Calculated properties

Formula; Space group; System; Functional; Calculated electronic band gap [eV]; expt.
alpha-lithium aluminium oxide; -; uniaxial strain ε = -0.5% along [0001]; HSE06@PBE; 8.0; -
Zr4Mo2BN; P-3m1, #164; -; RPBE; 0.0; -
Ag2Se (disilver selenide); Fm-3m, #225; +2.4% isotropic strain within the (001) plane; DFT (PBEsol); 0.0; unstrained Ag2Se (P212121): band gap = 0.07 eV (approximate)
AlS (aluminium monosulfide); -; 2D form; DFT (r2SCAN); 2.2; -
TiS2 (titanium disulphide); -; 2D form; DFT (r2SCAN); 0.3; -
BaSrTi2O6 (BST 50/50); Imm2, #44; -; DFT (PBEsol); 2.0; Ba0.5Sr0.5TiO3 (alloy, Pm-3m): optical gap = 3.96 eV (film)
Be2ZnCdO4; Pm; -1% uniaxial strain along [100]; DFT (PBEsol); 1.5; -
In2PAs; P3m1; +3% biaxial strain in the (0001) plane, other dimensions held; HSEsol; 0.3; -
cubic gallium monoarsenide; -; -; PBE0@PBE; 1.5; band gap = 1.4 eV (300 K)
ZrSnSSe3; P3m1, #156; +2.4% isotropic strain within the (0001) plane; r2SCAN+rVV10; 0.8; -
Ga2TeSe; R3m, #160; -; PBE+D3(BJ); 0.3; GaTe0.5Se0.5 (alloy, monoclinic, C2/m): band gap = 1.8 eV (nanostructure, photoluminescence)
TiCo2NiSi2; Pmc2_1, #26; uniaxial strain ε = -3% along [100]; DFT (PBE); 0.0; -